Mn2Pd7Au3 [Fmmm, orthorhombic] / DFT-r2SCAN / magnetic moment 0.00 μB/atom
CsTe4 [P21/c, monoclinic] / DFT-HSE06 / theoretical bandgap energy 0.90 eV
Ba2Y2O5 [C2/m, monoclinic], N_O defect / r2SCAN, against HSE06's band edges / donor level below the CBM 3.09 eV / defect acceptor level above the valence band edge 2.52 eV / trap depth of the deepest defect level, relative to the nearest band edge 1.83 eV
tantalum monoxide(111) slab [Pm-3m, cubic] / DFT-r2SCAN / surface formation energy 2.40 J/m²
MgSnAsP [I212121, orthorhombic] / an optimally tuned hybrid (PBE-based, with a spin-orbit correction) / theoretical difference between the minimum direct gap and the fundamental gap with the optimally tuned hybrid functional 0.00 eV
silicon monotelluride [R-3m, rhombohedral] / r2SCAN+rVV10 / magnetic moment 0.00 μB/atom
NbPt3 [Pmmn] / DFT-r2SCAN / average volume per atom 15.7 Å^3/atom [experimental value: NbPt3 (P21/m): volume 15.35 Å³/atom (diffraction)]
cadmium iodide [I-42d, tetragonal] / r2SCAN+rVV10 / ΔEf -0.68 eV/atom [experimental value: CdI2 (phase not stated): formation enthalpy -48.6 kcal/mol (298 K)]